DFT results

InGaAsBi (Pmm2), -1.2% biaxial strain parallel to (100); PET-MAD-S 1.6 (machine-learned potential); energy relative to the unstrained cell: 2.541 meV/atom; mean in-plane stress, positive in tension: -1.095 GPa
SrNi2Si4 (Fddd); PBE; volume: 18.4 Å³/atom
Y2GeSiO7 (Cm), +0.75% biaxial strain parallel to (010); HSE06@PBE; calculated smallest direct gap: 6.131 eV
thallium arsenic selenide (R3m); PBE; calculated band gap: 0.76 eV [experiment: band gap 1.3 eV]
Ti2TaNi2PdGe3 (Amm2), +0.75% biaxial strain parallel to (001); PBEsol; volume: 14.3 Å³/atom
ZrTi4N5 (Immm), under an applied pressure of 1.5 GPa; PBEsol; volume: 9.8 Å³/atom
rhombohedral barium metatitanate, ε_[0001] = +1%, uniaxial; HSE06; calculated band gap: 4.05 eV [experiment: unstrained BaTiO3 (P4mm): band gap 3.2 eV]
Ti4SSe7, sheet; PBE; calculated band gap: 0.00 eV
copper aluminium ditelluride, sheet, εyy = +6%, other strain components zero, y in-plane and ⊥ shortest lattice vector; PBEsol; electron effective mass: 0.21 m_e
HfTiNb2N4 (Pmm2); PBEsol; longest distance from Nb to its first shell of neighbours: 2.258 Å
rutile (titanium(IV) oxide), biaxially strained by -3% in the (001) plane, cell otherwise fixed; PBEsol (remark: without LO-TO splitting); highest zone-center phonon: 877 cm-1 [experiment: unstrained TiO2 (rutile, P42/mnm): highest zone-centre phonon 826 cm⁻¹ (Raman-active B2g mode)]
SnBiSbTe4, sheet; vdW-DF; electron affinity: 4.32 eV
Ag2CuIn (P3m1), [11-20]–[0001] shear strain: +6.75%; PBEsol; calculated band gap: 0.00 eV
Mg2TiGeO6 (R3), -0.8% biaxial strain in the (10-10) plane; PBE; calculated smallest direct gap: 3.238 eV
KSrHfBiO6 (F-43m), +1.5% biaxial strain in the (111) plane; PET-OMat-S+D3(BJ) (machine-learned potential); energy relative to the unstrained cell: 5.034 meV/atom; mean in-plane stress, positive in tension: 3.685 GPa
WMoS4 (C2/m), at 6 GPa; PBE+D3(BJ); lattice constant a: 23.65 Å; lattice constant b: 3.105 Å; lattice constant c: 5.378 Å; density: 7.048 g/cm³; mean distance to the nearest neighbour: 2.385 Å; shortest distance from W to its first shell of neighbours: 2.383 Å